Formula & Space group & Theory & Result & measured \\
\hline
monoclinic CH$_8$AsN$_3$O$_4$ & No. 14 & r2SCAN+rVV10 & energy above the ground-state hull 56 meV/atom; cohesive energy 3.99 eV atom⁻¹; density ρ 2.18 g/cm3 & - \\
Fe2OF3 & Cmcm & r2SCAN+U shifted to the HSE06 gap & long-wavelength limit of the optical refractive index n$_∞$ 1.84; high-frequency dielectric constant ε$_∞$ 3.40; real part of the complex refractive index at 589 nm 1.95; long-wavelength refractive-index anisotropy 0.218; birefringence at 589 nm 0.302; lowest photon energy with direct absorption coefficient α$_{dir}$ ≥ 1 μm⁻¹ 2.92 eV & - \\
tetragonal Zr$_4$Ir & No. 87 & r2SCAN meta-GGA & bare Drude plasma energy 4.26 eV; smallest principal Drude plasma energy ħω_p 3.75 eV; lowest plasmon excitation energy 17.09 eV; LSPR quality factor −ε′/ε″ (λ = 633 nm) 0.19; percentage of solar radiation absorbed by an opaque slab 37 %; visible light transmittance of a 10 nm film 20 % & - \\
monoclinic Tl$_3$Ac$_2$BiS$_6$ & No. 12 & r2SCAN+rVV10 & energy above the ground-state hull 40 meV/atom; cohesive energy 4.29 eV atom⁻¹; density ρ 6.91 g/cm3; spin-orbit-corrected formation energy per atom -1.241 eV atom⁻¹ & - \\
Ba3CaSb2O9 & C2/c & r2SCAN meta-GGA & electric field gradient (EFG) V$_{zz}$ at calcium nuclei 0.71 ×10²¹ V/m²; Ca-site field-gradient asymmetry parameter 0.45; Ca NQCC (absolute value) 0.703 MHz; highest nuclear quadrupole resonance frequency of calcium 0.147 MHz; electric field gradient (EFG) V$_{zz}$ at antimony nuclei 2.93 ×10²¹ V/m²; Sb-site field-gradient asymmetry parameter 0.65 & - \\
monoclinic Ga$_4$SnSe$_7$ & No. 7 & r2SCAN+rVV10 & average volume per atom 26.4 Å³/atom & volume 26.25 Å³/atom (293 K, diffraction) \\
3R-silver indium oxide & - & r2SCAN shifted to the HSE06 gap & calculated absorption onset relative to the band gap 1.90 eV; lowest photon energy with direct absorption coefficient α$_{dir}$ ≥ 10 μm⁻¹ 4.45 eV; α at 589 nm (direct transitions only) 0.00 per μm; ideal PCE at 0.5 μm absorber thickness (direct transitions only) 1.9 % & - \\
hexagonal AgNiSe$_2$ & No. 194 & r2SCAN meta-GGA & L* 70; CIELAB a* -2; CIELAB b* 0.00; colour coordinate C* (CIELAB) 2 & - \\